Simulation summary

Task: estimate the DFT-r2SCAN result for Ti at the Σ3 (112)[1-10] symmetric tilt grain boundary (coherent twin) in bcc Mo (substituting for Mo, 8.22 solute atoms per nm²) (remark: the solute's site lies off the boundary plane; the solute changed the boundary's structure).
Answer: minimum Ti–Mo separation 2.70 Å, minimum Ti-Ti distance 2.73 Å, titanium solute charge by Bader partitioning 1.09 e and GB expansion along the plane normal, referenced to the clean GB -0.03 Å

Task: estimate the scalar-relativistic CCSD(T) result for an isolated pair of neutral La and Ta atoms (lowest electronic state found, relative to the separate atoms) (remark: not checked against measurements; lacks spin-orbit coupling, which matters here).
Answer: potential energy of interaction with the atoms 1.1 Å apart 196.0 eV, potential energy of interaction with the atoms 1.2 Å apart 127.0 eV, potential energy of interaction with the atoms 1.3 Å apart 82.10 eV, potential energy of interaction with the atoms 1.4 Å apart 52.88 eV, potential energy of interaction with the atoms 1.5 Å apart 33.13 eV and potential energy of interaction with the atoms 1.6 Å apart 20.01 eV

Q: What does PBEsol on r²SCAN geometries give for Si migration by the vacancy mechanism in Ti (P63/mmc) (on Ti's site, paired with a vacancy of Ti) (remark: not checked against measurements)?
A: The migration barrier within the (001) plane is 1.12 eV, the upper bound on the barrier to 3D long-range migration, Em is 1.43 eV, the highest saddle-point energy for solute jumps, relative to the most stable solute–vacancy pair is 1.12 eV and the vacancy–solute binding energy, positive for attraction is 0.05 eV.

Q: What does DFT-r2SCAN give for Ga/Nb-codoped ZrO2 in the antipolar Pbca phase, 6.25 cation% Ga and 6.25 cation% Nb (no applied stress, one SQS realization with cell contents Zr28Ga2Nb2O64) (remark: not checked against measurements)?
A: The energy referenced to the polar Pca21 structure is 11.3 meV per formula unit.

Q: What does binary-encounter-Bethe (BEB) theory on Hartree-Fock orbitals with an ωB97M-V threshold give for gaseous Si(tBu)Cl3 (name: (tert-butyl)trichlorosilane) (remark: not checked against measurements)?
A: The ionization rate constant Kiz for Maxwellian electrons at Te = 2 eV is 2.6e-16 m³/s, the ionization rate constant Kiz for Maxwellian electrons at Te = 3 eV is 2.8e-15 m³/s, the ionization rate constant Kiz for Maxwellian electrons at Te = 5 eV is 2.3e-14 m³/s and the ionization rate constant Kiz for Maxwellian electrons at Te = 10 eV is 1.4e-13 m³/s.

Task: estimate the transition-state theory on ωB97M-V//r²SCAN+rVV10 result for the reaction OH* + aniline → NHPh* + H2O on methylated amorphous SiO2 with 2.8 × 10¹⁴ Si-CH3/cm² and 1.4 × 10¹⁴ OH/cm² (SiOCH model) (1.45 nm² supercell, gas pressure 10 Pa) (remark: not checked against measurements; one patch of a glass that a learned potential made; the slab may have a lower form; with estimated vibrations).
Answer: activation energy from the local Arrhenius slope for gaseous product desorption at 250 °C 0.37 eV and 250 °C desorption rate constant of the gaseous product, as log10(k/s⁻¹) 13.0

Task: estimate the ωB97M-V//ωB97X-D3(BJ) result for gaseous OsMe2⁺ (cation of: dimethylosmium).
Answer: ground-state spin multiplicity (2S + 1) 4

Q: What does DFT-r2SCAN give for an In atom (bonded to 5 O; to 6 O without the defect; 3.22 Å from the defect) at interstitial H (charge +1; as a hydroxyl; nearest metals Ga at 2.5 Å, In at 2.6 Å, In at 2.6 Å, Zn at 2.8 Å and In at 2.9 Å) in amorphous In-Ga-Zn oxide (In:Ga:Zn = 2:1:1) (remark: not checked against measurements; a learned potential made the glass; without the cell's charged background, about 0.2 eV higher per unit of positive charge; with the core hole its sign may differ)?
A: The ΔEB(In 1s, initial state) with respect to the pristine-film In average is 0.35 eV and the initial-state ΔBE(In 1s) vs. the same atom without the defect is 0.08 eV.

Task: estimate the r²SCAN+rVV10 result for the reaction Si-OH + H2O → Si-OH + H2O of one molecule with one Si-OH bond in amorphous SiO2 with one OH group to six Si (modelled as Si36O75H6) (at one 1.6 Å bond picked as typical, with the attacked Si bonded to 4 O, and the leaving O to 1 H and 1 Si at an angle of 126° to the bond, before the molecule comes) (remark: the glass is a bond-switching model).
Answer: attacked-Si Bader charge 3.26 e and net atomic charge of the leaving O from Bader analysis -1.46 e

Q: What does r²SCAN on r²SCAN+rVV10 geometries give for a surface Ir atom (bonded to 9 Ir, and to N of the adsorbate; 1.1 Å below the adsorbate-free surface's top heavy atom) beside intact adsorbed N2 on p(2×2)-O/Ir(111) (0.25 ML, fcc hollow) (0.98 nm⁻² coverage)?
A: The ground-state QTAIM charge of Ir is 0.16 e and the atoms-in-molecules (AIM) charge on Ir with the core vacancy present and its charge counted is 0.00 e.

Q: What does r²SCAN ΔSCF on r²SCAN+rVV10 geometries give for an O atom (bonded to C, and to Al of the surface) of intact adsorbed HCOOH on clean α-Al2O3(0001) slab (0.73 nm⁻² coverage) (remark: not checked against measurements; at best metastable, as a reacted form is lower; less sure, as electrons probably drifted into a level that the hole pulls down)?
A: The O 1s XPS chemical shift referenced to the O atom bonded to C in the free HCOOH molecule is 0.71 eV and the final-state relaxation contribution to the O 1s chemical shift from oxygen bonded to carbon in the free HCOOH molecule is -1.46 eV.

Task: estimate the ωB97M-V//ωB97X-D3(BJ) result for the gas-phase dissociation SH(NEt2)⁻ (in loosely held pieces) → SH + NEt2⁻ (remark: not checked against measurements).
Answer: energy change on dissociation at 0 K 2.04 eV

Task: estimate the r²SCAN+rVV10 result for a 2-atom Ti cluster on bare distorted cubic TaN(100) (lowest-energy structure found, unreacted with the surface) (remark: this method missed its lab check; rests on an intact structure that is metastable against reacting with the surface; the slab's magnetism may be an artefact; a soft, vacancy-free slab, unlike the real crystal).
Answer: average adatom–adatom binding energy per atom of the cluster, isolated-adatom reference (positive = attractive) 0.54 eV, E_detach (one atom to an isolated adatom) 1.08 eV, energy per atom relative to the bulk metal 0.88 eV and average energy per atom needed to remove all atoms of the cluster from the surface to vacuum as free atoms 3.99 eV

Task: estimate the LAK on r²SCAN geometries result for an O atom (bonded to 2 In, 1 Ga and 1 Zn; 2.90 Å from the defect) (the lower in coupling of 2 such) at an O vacancy holding one H (charge +1; as H on metal; the missing O was bonded to 2 In and 2 Zn; nearest metals Zn at 1.8 Å, Zn at 1.9 Å, In at 2.2 Å, In at 2.6 Å and Ga at 3.4 Å) in amorphous phase of In-Ga-Zn-O with 2:1:2 cation stoichiometry (remark: such values missed their lab check; a learned potential made the glass; the sign means little, as η is near 1).
Answer: ¹⁷O quadrupole coupling constant (C_Q) -2.94 MHz

Task: estimate the r²SCAN+rVV10 result for a short-circuited TiN(111)/Hf0.5Zr0.5O2(001)/TiN(111) capacitor with a polar Pca2_1 film and Ti-terminated electrodes (8 cation layers thick, ordered alloy, rock-salt TiN strained to match the film, abrupt interfaces, single domain, polarization referenced to cubic fluorite, 1/2 extra O per outermost cation at the top interface, polarization pointing toward that interface) (remark: not checked against measurements).
Answer: out-of-plane polarisation at the film centre normalised to the bulk value 92 %

Q: What does ωB97M-V/C-PCM//B3LYP-D4 give for the aqueous cleavage of the Si-N bond of Si(OH)3-NHSiH3 (a cluster model of silicon nitride) by HF2⁻ (3 further explicit waters, etchant at 1 mol/L, associative path) (remark: this method missed its lab check)?
A: The Gibbs free energy of the product complex relative to the separated reactants at 25 °C is -31.8 kJ/mol.

Q: What does scalar-relativistic Hartree-Fock give for a free pair of neutral titanium and antimony atoms (lowest state identified, spin-unrestricted SCF) (remark: unlike r2SCAN's)?
A: The number of spin-up minus spin-down electrons with the atoms 0.5 Å apart is 3, the number of spin-up minus spin-down electrons with the atoms 1.1 Å apart is 3 and the number of spin-up minus spin-down electrons with the atoms 2 Å apart is 3.

Q: What does DFT-r2SCAN give for layered hexagonal AlN doped with 8.33 cat% Sc, held flat (pinned to the wurtzite polymorph's (0001) surface mesh, biaxial in-plane strain of -3%, cation disorder from a single Al44Sc4N48 SQS) (remark: not checked against measurements)?
A: The a lattice parameter is 3.051 Å and the unit-cell edge c is 4.629 Å.

Q: What does DFT-HSE06 give for Na2CdPb (No. 216) (cell and coordinates from the r²SCAN meta-GGA)?
A: The Sharvin conductance per unit area through the (001) plane is 0.129 ×10¹⁵ S/m², the Sharvin conductance per unit area through the (110) plane is 0.123 ×10¹⁵ S/m² and the Sharvin conductance per unit area through the (111) plane is 0.121 ×10¹⁵ S/m².

Task: estimate the r²SCAN ΔSCF on r²SCAN+rVV10 geometries result for an O atom (in C9H17HfN2O3; bonded to O and C; one of 2 alike) of the adsorbed product of the step O-Hf(C5H5)(NMe2)2* + O3 → O-Hf(NMe2)2(C5H5O3)* (earlier: HfCp(NMe2)3 binds at O-H and loses NMe2 as HNMe2) on hydroxylated (-111) surface of monoclinic HfO2 with 2.3 terminal and 2.3 bridging OH groups per nm² (0.76 nm⁻² coverage) (remark: its lab check passed, but had no case like this; the product may have lower forms; less sure, as electrons probably drifted into a level that the hole pulls down).
Answer: oxygen 1s ionisation energy referred to the adsorbate-free surface's vacuum level after calibration against a single measured line 538.41 eV, ΔBE(O 1s) vs. the substrate peak 3.20 eV and final-state contribution to the O 1s core-level shift relative to the substrate peak 1.01 eV

Task: estimate the rev-vdW-DF2 result for alpha-AlF3.
Answer: volume per atom 10.9 Å^3/atom
Experiment gives it a volume of 10.90 Å³/atom (diffraction).

Q: What does ωB97M-V//ωB97X-D3(BJ) give for the gas-phase dissociation SiFBr → SiBr + F (remark: not checked against measurements)?
A: The BDE(0 K) is 6.34 eV.

Q: What does ωB97M-V//ωB97X-D3(BJ) give for TiCl3(OAc)⁻(g) → TiCl3⁻(g) + OAc(g) (remark: not checked against measurements)?
A: The energy change on dissociation at 0 K is 4.62 eV.

Task: estimate the DFT-PBEsol result for Hf-substituted perovskite SrTiO3 (1 Hf on Ti sites per 4 formula units) ((001) thin film with in-plane lattice fixed to that of SrVO3, P4 symmetry, pseudocubic notation with a ≤ b) (remark: the same calculation in r2SCAN+rVV10 missed its lab check; for one orientation of the dopants; the cell is polar, so this may be a frozen ferroelectric's response; r2SCAN+rVV10 missed a lab check of how strain shifts anatase's soft mode; omits the quantum motion that keeps real SrTiO3 non-polar).
Answer: soft-mode frequency along the a axis 134 cm⁻¹, b-axis soft-mode frequency 134 cm⁻¹, frequency of the soft mode polarized along c 128 cm⁻¹, fraction of the a-axis ionic permittivity due to the soft mode 0.18, soft-mode fraction of the ionic dielectric constant along b 0.18 and soft-mode fraction of the ionic dielectric tensor component ε_ion,cc 0.31

Q: What does RPBE give for P substituting for Ni at the coincidence interface of NiAl(110) with Si-terminated 3C-SiC(111) (one solute atom per 1.16 nm², matched at 10:14 surface cells, rotated by 10.9°, SiC strained by 1.4% and -0.6%) (remark: not checked against measurements; an idealized interface, with no sites tried inside the SiC)?
A: The solute binding energy at the most stable site relative to a substitutional site in bulk NiAl, negative if bound is -1.34 eV.

Task: estimate the r²SCAN+rVV10 result for tetragonal (P42/nmc) HfO2 co-doped with Gd on 6.25% and Si on 3.12% of the cation sites, with compensating vacancies on 1.56% of the O sites (no applied stress, one SQS realization with cell contents Hf29Gd2SiO63) (remark: not checked against measurements; the tetragonal cell is distorted, and is tetragonal only on average; the atoms moved further after the cell was relaxed, which leaves some stress).
Answer: shortest edge length of the pseudo-cubic unit cell 5.075 Å, intermediate pseudocubic lattice parameter 5.075 Å and max(apc, bpc, cpc) 5.148 Å

Q: What does DFT-r2SCAN give for an O atom (bonded to 2 Ga and 1 Zn; 3.78 Å from the defect) at interstitial H (charge -1; as a hydroxyl; nearest metals Zn at 2.3 Å, In at 2.4 Å, Zn at 2.4 Å, Zn at 2.5 Å and Zn at 2.8 Å) in amorphous InGaZnO4 (remark: such values missed their lab check; a learned potential made the glass; it may ionize in a larger cell; metals trap two of the electrons, and in HSE06 such forms are almost never as stable as charge +1; includes a lasting rearrangement of the glass)?
A: The ¹⁷O quadrupole coupling constant (C_Q) is 4.18 MHz and the asymmetry parameter of the nuclear quadrupole interaction is 0.62.

Task: estimate the r²SCAN+rVV10 result for a free-standing (010) slab of polar orthorhombic (Pca21) ZrO2 with 6 cation layers (clean (2×1) slab, [001] polar axis) (remark: not checked against measurements).
Answer: layer-averaged bond length for cation layer 1 (layer 1 outermost, both faces averaged) 2.069 Å, layer-averaged bond length for cation layer 2 (layer 1 outermost, both faces averaged) 2.142 Å and layer-averaged bond length for cation layer 3 (layer 1 outermost, both faces averaged) 2.145 Å

Q: What does r²SCAN-D4//ωB97X-D3(BJ) give for the reaction ClO3F(g) → ClO2F(g) + O(g) (remark: not checked against measurements)?
A: The BDE(0 K) is 2.33 eV.

Task: estimate the DFT-HSE06 result for w-GaN with Be at 6.25% of the metal sites and charge-balancing vacancies at 2.08% of the N sites (unstressed single-domain crystal, disorder represented by a single Ga45Be3N47 quasirandom cell) (remark: the same calculation in r2SCAN+rVV10 missed its lab check).
Answer: d33 piezoelectric coefficient 2.6 pm/V, d31 piezoelectric coefficient -1.3 pm/V, d15 piezoelectric coefficient -2.8 pm/V and substrate-clamped piezoelectric response d33,f along c 2.00 pm/V

Task: estimate the a collision-limit estimate on r²SCAN-D4//PBE0-D3(BJ) with Lindemann falloff result for the gas-phase reaction Ni(CH2CHCH2)Cp → Ni(CH2CHCH2) + Cp (remark: not checked against measurements).
Answer: log₁₀ kub (s⁻¹), upper bound at T = 300 °C and p(N2) = 100 Pa -16.6

Q: What does ωB97M-V//ωB97X-D3(BJ) give for gaseous MoCp2F2 (name: bis(cyclopentadienyl)difluoromolybdenum)?
A: The Mo 4d contribution to the hole orbital after ionisation without geometry relaxation is 68 %, the C 2p contribution to the hole orbital after ionisation without geometry relaxation is 16 %, the F 2p contribution to the hole orbital after ionisation without geometry relaxation is 12 % and the √⟨r²⟩ of the orbital emptied upon vertical ionization is 1.6 Å.